Calculated properties

PET-OMat-S (machine-learned potential) gives Co6FeHf2 in C2/m, monoclinic ((010) plane strained biaxially by +3%) an energy difference ΔE with respect to the unstrained lattice of 16.98 meV/atom and a mean biaxial stress (tension positive) of 6.801 GPa.
DFT-LDA gives ZnCu3Te4 in P-43m, cubic a volume per atom of 22 A^3/atom.
TM predicts that Pd2Pt3Co2 in C2/m, monoclinic (ISPIN = 1) has a DOS within ~0.4 eV of EF of 1.893 states/eV per atom.
PET-OMat-S (machine-learned potential) gives GaCuMn2N in P4/mmm, tetragonal (remark: not the ground state) a GH of 65.30 GPa, an E_VRH of 170.6 GPa, a C11 of 272.6 GPa, a C12 of 106.4 GPa, a C13 of 84.21 GPa and a C33 of 235.2 GPa.
PBEsol+D3 predicts that SeBr3 in Cm has a directional harmonic mean hole mass ⟨1/mh*⟩⁻¹ of 2.591 m0.
HSE gives Ga6InN4As3 in R3m, rhombohedral (remark: doubtful: it includes the strain energy of another functional's geometry) an E_form of -0.1 eV per atom.
GGA-PBEsol predicts that AlTaHf in P63/mmc, hexagonal has a lowest q = 0 optical phonon frequency ν_opt (minus sign if imaginary) of 76.48 cm^-1.
WC gives Sn2Cu3Pd3 in Pmmm, orthorhombic (in the Ni3Cu3Sn2 lattice) a DOS within ~0.2 eV of EF of 0.355 states/eV per atom.
r2SCAN-L gives CuCoO4 in Cmmm, orthorhombic a DOS within ~0.2 eV of EF of 0.620 states/eV per atom, a spin polarization near the Fermi level of -31.86 % and a maximum local spin moment of 0.920 μB.
WC predicts that MgRb2Cl2Br2 in I4/mmm, tetragonal has a theoretical direct band gap of 4.447 eV.
GGA-PBEsol predicts that Sr3Al2Ge2 in Immm (-2.25% biaxial strain in the (100) plane) has a DOS within ~0.2 eV of EF of 0.308 states/eV per atom, an energy difference ΔE with respect to the unstrained lattice of 8.909 meV/atom and a mean biaxial stress (tension positive) of -2.330 GPa.
HSE predicts that MnS2 in P63mc (spins up-down-up-down) has a maximum local spin moment of 3.379 μB. Experiment gives MnS2 (pyrite, Pa-3) an ordered moment of 5 μB (for Mn).
HSE gives VBiF6 in R-3, rhombohedral a mass density of 4.494 g/cm3, an average nearest-neighbor distance ⟨dNN⟩ of 1.985 Å and a ⟨dNN⟩ (V site, 6-fold coordination) of 1.945 Å.
DFT-LDA gives Co3P2O8 in P-1, triclinic a maximum local spin moment of 2.590 μB. When Co3P2O8 (P21/c) is measured, the ordered moment is 3.49 μB (single crystal, for Co, 4.2 K, single-crystal neutron diffraction).
GGA-PBEsol gives NiAs-type NbS a volume per atom of 15 A^3/atom. When it is measured, the volume is 15.42 Å³/atom (diffraction).
GGA-PBEsol predicts that Ru3Fe in I4/mmm, tetragonal (remark: not the ground state) has a longitudinal acoustic velocity (polycrystalline average) of 6.560 km s⁻¹, a transverse wave speed cT in a polycrystalline solid of 3.837 km s⁻¹ and a θD^el of 543.3 K.